We ran r²SCAN on ScGaAlN3 (space group P3m1) (+1.5% biaxial strain in the (0001) plane) and found that its cell volume per atom is 10 Å3/atom.
We ran r²SCAN on monoclinic CaGa2Mg2N4 (space group Cm) and found that its cell volume per atom is 12 Å3/atom.
We ran GGA-PBEsol on KSmSe2 (space group R-3m) (at 1.5 GPa) and found that its cell volume per atom is 28 Å3/atom.
We ran PET-OMat-S (machine-learned potential) on tetragonal AlBeInSe4 (space group I-4) and found that its cell volume per atom is 25 Å3/atom.
When β-N3Na is calculated with WC, the cell volume per atom is 15 Å3/atom.
We ran GGA-PBEsol on Nb2WTiC4 (space group Cm) and found that its cell volume per atom is 11 Å3/atom.
We ran HSE06 on hexagonal TaTi5 (space group P-62m) and found that its cell volume per atom is 17 Å3/atom.
When monoclinic Cd4SSe3 (space group Pm) (biaxial ε_∥ = -0.8%, (001) plane) is calculated with GGA-PBEsol, the cell volume per atom is 27 Å3/atom.
When orthorhombic Ca4MgTe5 (space group Immm) (biaxial ε_∥ = +2%, (001) plane) is calculated with r²SCAN, the cell volume per atom is 32 Å3/atom.
When triclinic AsMg2P7 (space group P1) (biaxial ε_∥ = +2%, (001) plane) is calculated with r2SCAN+D3(BJ), the cell volume per atom is 20 Å3/atom.
We ran HSE06 on Hf6N2O (space group P-31m) (at 5 GPa) and found that its cell volume per atom is 15 Å3/atom.
We ran GGA-PBEsol on HfTiIr4Zn2 (space group P4/mmm) and found that its cell volume per atom is 15 Å3/atom.
When orthorhombic Ag10AuPt (space group Fmmm) (biaxial ε_∥ = -1.5%, (100) plane) is calculated with EAM (force field), the cell volume per atom is 16 Å3/atom.
When SrRhF6 (space group R-3) is calculated with r²SCAN (remark: doubtful: two programs disagree under PBEsol), the cell volume per atom is 15 Å3/atom.
When chalcopyrite CuInTe2 is calculated with HSE06, the cell volume per atom is 31 Å3/atom. In the lab, it shows a volume of 29.33 Å³/atom (diffraction).
We ran PET-OMat-S+D3(BJ) (machine-learned potential) on trigonal Al3Ga5Se7Te (space group P3m1) (biaxial ε_∥ = -0.75%, (0001) plane) and found that its cell volume per atom is 25 Å3/atom.
When monoclinic Ag2HgSSiTe3 (space group Cm) is calculated with r²SCAN, the cell volume per atom is 29 Å3/atom.
When MoRu2Cu (space group P4/mmm) is calculated with PET-OMat-S (machine-learned potential), the cell volume per atom is 14 Å3/atom.
When In3AlAs3Sb (space group Pmm2) (at 0.5 GPa) is calculated with CHGNet 0.3.0 (machine-learned potential), the cell volume per atom is 29 Å3/atom.
When tetragonal InP (space group P4_2/mnm) is calculated with SevenNet-l3i5 (machine-learned potential), the cell volume per atom is 28 Å3/atom. Experiment gives InP (F-43m) a volume of 25.27 Å³/atom (diffraction).
We ran HSE12s on monoclinic Cd2MgO3SZn (space group Pm) (uniaxially strained by -0.8% along [010]) and found that its cell volume per atom is 16 Å3/atom.
When Pb3HgTe4 (space group Cmmm) is calculated with r²SCAN, the cell volume per atom is 33 Å3/atom.
We ran PET-OMat-S (machine-learned potential) on Hf2ZrVN4 (space group P4mm) (remark: not the ground state) and found that its cell volume per atom is 11 Å3/atom.
When tetragonal Al3Au4Ca (space group P4/mmm) is calculated with HSE06, the cell volume per atom is 18 Å3/atom.
When tetragonal C2GeSi3 (space group I-4m2) is calculated with N12, the cell volume per atom is 13 Å3/atom.
When W2MoSnC4 (space group P3m1) is calculated with PET-OMat-S (machine-learned potential), the cell volume per atom is 14 Å3/atom.
When monoclinic Ge5Sb8Si (space group Cc) is calculated with r²SCAN, the cell volume per atom is 31 Å3/atom.
When hexagonal AgCs3Te (space group P6_3/m) (uniaxially strained by -0.5% along [0001]) is calculated with r2SCAN-L, the cell volume per atom is 49 Å3/atom.
We ran GGA-PBEsol on orthorhombic B2S3 (space group Cmc2_1) (uniaxially strained by -0.5% along [100]) and found that its cell volume per atom is 14 Å3/atom. Measurements on unstrained B2S3 (P21/c) find a volume of 20.04 Å³/atom (diffraction).
We ran GGA-PBEsol on orthorhombic Sb2Zn (space group Pna2_1) and found that its cell volume per atom is 31 Å3/atom.
When orthorhombic O4PtSr2 (space group Cmmm) is calculated with HSE06, the cell volume per atom is 17 Å3/atom.
We ran GGA-PBEsol on orthorhombic FH2Li3 (space group Immm) and found that its cell volume per atom is 8 Å3/atom.